## Sc-Co-Rh-Sn compound ScCoRhSn [Pmmm, #47]
DFT-PBEsol results
Poisson's ratio from the Hill-averaged bulk and shear moduli: 0.348
longitudinal acoustic velocity (polycrystalline average): 5.073 km s⁻¹
transverse acoustic velocity vT in polycrystalline form: 2.446 km s⁻¹
Debye temperature from elastic constants: 329.0 K

## GeBiTe3 [P-31m, #162]
rMS-RPBEl results
remark: doubtful
conduction-band effective mass: 0.10 m₀

## La-Ru-Sn compound LaRuSn [C2/m, #12], (001) surface, slab thickness = 14.9 Å
DFT-PBEsol results
surface energy γ: 0.90 J/m^2

## Ba-Ca-Mg-Sn compound BaCa2Mg2Sn2 [R-3m, #166], (10-11) surface, slab thickness = 4.3 Å
DFT-HSE06 results
DOS within ~0.2 eV of EF: 0.429 states/eV per atom

## ilmenite-type zinc tin trioxide [R-3, #148]
r2SCAN+D3(BJ) results
calculated largest energy gap near the Fermi level: 2.217 eV
calculated HOMO-LUMO gap: 2.217 eV
expt.: band gap = 3.7 eV (powder, optical absorption)

## Y-Ag-Al compound YAg7Al5 [C2, #5]
AM05 results
DOS within ~0.4 eV of EF: 0.293 states/eV per atom

## Cu2SnS2Se [Cm], neutral Sn-on-Se antisite, 36-atom cell, from the pure elements
DFT-PBEsol results
formation energy E_f: 0.81 eV

## 4H-Ge [P63/mmc], (10-11) surface, 7.6 Å film, hydrogen-capped
PET-MAD-S 1.6 (machine-learned potential) results
surface formation energy with respect to the bulk and H2 molecules: 0.483 J/m^2

## TaW3S2Se6 [P-6m2, #187], neutral S_Se (site 2 of 3), 48-atom simulation cell
r2SCAN+D3(BJ) results
DOS within ~0.4 eV of EF: 0.171 states/eV per atom

## Zr-Nb-Ni compound Zr4Nb4Ni [I4/mmm, #139]
DFT-r2SCAN results
crystallographic density Dx: 7.634 g/cm3
average nearest-neighbor distance ⟨dNN⟩: 2.839 Å
a: 9.817 Å
c-axis length: 3.589 Å
avg. distance from Zr to its 12 NNs: 3.095 Å
avg. distance from Nb to its 12 NNs: 3.012 Å

## Co5Ni2Ge4 (cobalt nickel germanide) [P3m1, #156], neutral Ge_Co (next to 1 Co, 6 Ge and 4 Ni), 33-atom simulation cell
DFT-PBEsol results
DOS within ~0.4 eV of EF: 0.907 states/eV per atom
spin polarization P close to the Fermi level: -6.45 %
total spin moment ms of the cell: 1.564 μB
highest spin magnetic moment among all atomic sites: 0.466 μB

## Sr2Ag4SbAs3 [P-4m2], neutral Sb interstitial, 30-atom cell
DFT-r2SCAN results
DOS within ~0.4 eV of EF: 0.222 states/eV per atom